Simulation summary

At the r²SCAN+rVV10 level, HgCdTe2 (space group P-4m2, No. 115) shows a modulus of elasticity in shear of 13 GPa and an E of 36 GPa. According to DFT (r2SCAN), RbWN2 (space group Fd-3m, No. 227) has a bulk modulus of 123 GPa. According to hybrid DFT (HSE06), LiSc5S8 (space group P-1, No. 2) has a calculated bandgap energy of 2.22 eV. At the HSEsol level, NaAs (space group P212121) shows a net spin moment of 0.00 μB per atom. According to r²SCAN fit to orders, GdZnPO (space group R-3m, No. 166) (transition: Néel) has a Weiss temperature θ from a fit to spin-configuration energies of -28 K. Experimentally, it has a Curie-Weiss temperature of -12 K (give or take 1, from the magnetic susceptibility, on a single crystal). At the DFT (r2SCAN) level, CrFeB3 (space group Cmcm, No. 63) shows a net spin moment of 0.00 μB per atom. At the hybrid DFT (HSE06) level, Na6TaNbSe8 (space group P-4, No. 81) shows a ΔH_f of -1.09 eV atom⁻¹. According to DFT (r2SCAN), ScTiSi (space group P4/nmm) has a density ρ of 3.68 g/cm³, an energy relative to competing phases of -21 meV/atom, a cohesive energy of 5.20 eV atom⁻¹ and a DOS(E_F) of 0.60 per eV per atom. At the DD-r²SCANH with spin-orbit coupling level, scheelite-type barium tungstate (space group I41/a, No. 88) shows a calculated bandgap energy of 7.86 eV. At the DFT (PBE) level, Fe3Co3Ga2 (space group Pn-3m) shows a density ρ of 8.58 g/cm³, an energy relative to competing phases of 18 meV/atom, a cohesive energy of 4.56 eV atom⁻¹ and a DOS(E_F) of 0.81 per eV per atom. According to DFT (r2SCAN), Cs3Na2Os2O11 (space group P1, No. 1) has a density ρ of 4.87 g/cm³ and a cohesive energy of 4.29 eV atom⁻¹. According to r²SCAN+U, PbNi3O6 (space group R3) has a net spin moment of 0.00 μB per atom. According to DFT (PBE), La2O2S (lanthanum oxysulfide) (space group I4/mmm, No. 139) has a density ρ of 5.69 g/cm³, an energy relative to competing phases of 90 meV/atom and a cohesive energy of 6.62 eV atom⁻¹. Experiment gives La2O2S (P-3m1) a density of 5.87 g/cm³ (293 K). At the DFT (r2SCAN) level, ReIrGa4 (space group F222, No. 22) shows a ΔH_f of -0.28 eV atom⁻¹. According to r²SCAN+U, with Eu²⁺ and U = 5 eV, Eu2NiRh (space group Amm2, No. 38) has a r2SCAN+U energy of the lowest unoccupied 4f state of 9.0 eV and an energy position of the topmost occupied 4f state from r²SCAN+U of -1.2 eV. According to hybrid DFT (HSE06), Mg2NbN3 (space group Cmc21, No. 36) has a volume per atom of 13.0 Å³ per atom. According to r²SCAN+rVV10, CrNbO4 (chromium niobate) (space group Pnc2, No. 30) has a ΔH_f of -2.76 eV atom⁻¹. At the hybrid DFT (HSE06) level, FeF3 (space group Im-3) shows a volume per atom of 14.1 Å³ per atom. Measurements on FeF3 (R-3c) find a volume of 12.98 Å³/atom (diffraction). According to PBE0, BaSrZn4P4 (space group P4/mmm, No. 123) has a calculated minimum direct band gap of 1.24 eV and a density ρ of 4.87 g/cm³. According to r²SCAN+rVV10, B32O27S14 (space group P1, No. 1) has a net spin moment of 0.00 μB per atom. At the PBE+U level, FeCrO4 (iron(II) chromate) (space group I41md, No. 109) shows a ΔH_f of -1.66 eV atom⁻¹. At the DFT (r2SCAN) level, NaGaSn2S6 (space group I-42d, No. 122) shows a volume per atom of 27.3 Å³ per atom. According to DFT (r2SCAN), Gd2ZnTiO6 (space group P21/c, No. 14) has a modulus of elasticity in shear of 77 GPa and an E of 202 GPa. According to DFT (r2SCAN), HoScO3 (holmium scandate) (space group Cm, No. 8) (remark: 4f moments left out) has a net spin moment of 0.00 μB per atom.